Task: estimate the HISS result for a film, in (110) orientation, of TiSrF6 (ca. 9 Å thick, in the ordered crystal's own setting).
Answer: calculated min. direct gap 6.259 eV

Task: estimate the HSE result for chalcopyrite-ordered Ga2AsSb.
Answer: calculated min. direct gap 0.953 eV
Experiment gives GaAs0.5Sb0.5 (alloy, F-43m) a band gap of 0.81 eV.

Q: What does HSE06+D3(BJ) give for an ultrathin sheet of ZnSnTe2 (P63mc, no. 186) (1L)?
A: The calculated min. direct gap is 1.781 eV.

Task: estimate the HISS result for the (100) face of SnMgNa2Se4 (I-4, no. 82) (thickness t = 13.8 Å).
Answer: calculated min. direct gap 2.968 eV

Task: estimate the HSEsol result for ZrSe2Br2 (P-1, no. 2).
Answer: calculated min. direct gap 2.112 eV and directionally averaged hole effective mass (harmonic mean) 1.560 m₀

Task: estimate the TASK result for the (100) face of AgYS2 (C2, no. 5) (thickness t = 6.6 Å).
Answer: calculated min. direct gap 3.446 eV

Q: What does HISS give for an ultrathin sheet of SnW2S5Te (Cm, no. 8) (N = 2 layers)?
A: The calculated min. direct gap is 0.850 eV.

Task: estimate the HSE result for the (100) surface of Mg2Cd3Se2Te3 (I-4m2) (6.7 Å film).
Answer: calculated min. direct gap 2.416 eV

Task: estimate the LDA result for the (001) surface of In2S2Se (C2/c) (14.9 Å film).
Answer: calculated min. direct gap 0.652 eV

Q: What does HSE give for the (311) face of cubic CaF2 (thickness t = 6.5 Å)?
A: The calculated min. direct gap is 8.128 eV.
As measured, bulk CaF2 (Fm-3m) has a smallest direct gap of 12.1 eV (far-UV reflectance).

Q: What does HSE give for Mg2ZrO4 (C2/m)?
A: The calculated min. direct gap is 5.600 eV and the directionally averaged hole effective mass (harmonic mean) is 0.981 m₀.

Q: What does GGA-PBEsol give for the (100) face of AlIn4P3Sb2 (I-4m2, no. 119) (thickness t = 8.6 Å)?
A: The calculated min. direct gap is 0.838 eV.

Q: What does GAM give for the (010) face of AlGa3InSb5 (Cm, no. 8) (thickness t = 4.4 Å)?
A: The calculated min. direct gap is 1.346 eV.

Task: estimate the BEEF-vdW result for the (100) face of AlBiO3 (Pnma, no. 62) (thickness t = 8.1 Å).
Answer: calculated min. direct gap 2.608 eV

Q: What does HSE give for the (010) face of Pb2CaTe3 (Immm, no. 71) (thickness t = 16.0 Å)?
A: The calculated min. direct gap is 1.852 eV.

Q: What does LDA give for an ultrathin sheet of HfNa2I6 (R-3, no. 148) (N = 3 layers)?
A: The calculated min. direct gap is 2.300 eV.